According to HSE03, L21 InPd2Ti has a DOS within ~0.2 eV of EF of 0.687 states/eV per atom and a mean magnitude of the group velocity on the Fermi surface of 4.046 10⁵ m/s.
At the GAM level, intermetallic ScRuNiGa (space group F-43m) shows a DOS within ~0.2 eV of EF of 0.325 states/eV per atom, a mean magnitude of the group velocity on the Fermi surface of 3.613 10⁵ m/s, a G_Hill of 81.16 GPa, a Hill Young's modulus EH of 204.4 GPa, an elastic modulus C11 of 223.7 GPa and an elastic modulus C12 of 100.2 GPa.
At the PBEsol level, SrMo2Si2C (space group P4/mmm) (+3.6% shear strain between [100] and [001]) shows a DOS within ~0.2 eV of EF of 0.474 states/eV per atom, an energy relative to the unstrained structure of 5.812 meV atom⁻¹ and a shear stress component of 3.200 GPa.
According to HSE06, intermetallic HfCuGa (space group Immm) has a DOS within ~0.2 eV of EF of 0.421 states/eV per atom.
At the HSEsol+SOC level, intermetallic AlPtCu4 (space group F-43m) shows a DOS within ~0.2 eV of EF of 0.260 states/eV per atom.
According to WC, intermetallic CoMn3Ni4 (space group P4/mmm) (remark: not the ground state) has a DOS within ~0.2 eV of EF of 1.293 states/eV per atom, an electron spin polarization in an energy window around EF of 13.81 % and a largest on-site spin moment of 1.843 Bohr magnetons.
At the PBEsol level, MoSi2-type PdTi2 shows a DOS within ~0.2 eV of EF of 0.621 states/eV per atom, a mean magnitude of the group velocity on the Fermi surface of 4.222 10⁵ m/s, a G_Hill of 68.49 GPa, a Hill Young's modulus EH of 179.2 GPa, an elastic modulus C11 of 239.2 GPa and an elastic modulus C12 of 109.9 GPa.
Measurements on unstrained YCo4Ga (alloy, P6/mmm) find an ordered moment of 0.7 μB (for Co, 2 K, powder neutron diffraction). According to HSE06, intermetallic YCo4Ga (space group F-43m) (under uniaxial strain of -1% in the [001] direction) has a DOS within ~0.2 eV of EF of 0.333 states/eV per atom, an electron spin polarization in an energy window around EF of 16.39 %, a largest on-site spin moment of 2.059 Bohr magnetons, an energy relative to the unstrained structure of 0.242 meV atom⁻¹ and a stress along the uniaxial loading direction (positive for tension) of -0.367 GPa.
At the HSE06 level, intermetallic Ag4Hg (space group Immm) shows a DOS within ~0.2 eV of EF of 0.222 states/eV per atom.
According to rSCAN, IrRhCdPb (space group F-43m) (on the lattice of IrRhCdGa) has a DOS within ~0.2 eV of EF of 0.544 states/eV per atom and a mean magnitude of the group velocity on the Fermi surface of 4.459 10⁵ m/s.
According to HSE06, intermetallic HfTaIn4 (space group P4/mmm) (+1% (001) biaxial strain) has a DOS within ~0.2 eV of EF of 0.414 states/eV per atom, an energy relative to the unstrained structure of 2.488 meV atom⁻¹ and an average in-plane stress (tensile positive) of 1.597 GPa.
According to OFR2, intermetallic ZrTa2Ru3 (space group P4/mmm) has a DOS within ~0.2 eV of EF of 0.817 states/eV per atom.
According to rev-vdW-DF2, VAl (space group P21/m) has a DOS within ~0.2 eV of EF of 0.722 states/eV per atom and a mean magnitude of the group velocity on the Fermi surface of 2.578 10⁵ m/s.
According to PBEsol, intermetallic Ca2AgY (space group P4mm) has a DOS within ~0.2 eV of EF of 1.108 states/eV per atom, a mean magnitude of the group velocity on the Fermi surface of 2.469 10⁵ m/s, a G_Hill of 17.72 GPa, a Hill Young's modulus EH of 44.73 GPa, an elastic modulus C11 of 58.29 GPa and an elastic modulus C12 of 17.70 GPa.
According to HISS, Y2AgGa (space group P4/mmm) (on the lattice of Y2CuGa) has a DOS within ~0.2 eV of EF of 0.459 states/eV per atom and a mean magnitude of the group velocity on the Fermi surface of 5.135 10⁵ m/s.
According to HSE06, BGa4P4Sb (space group R3m) has a DOS within ~0.2 eV of EF of 0.038 states/eV per atom.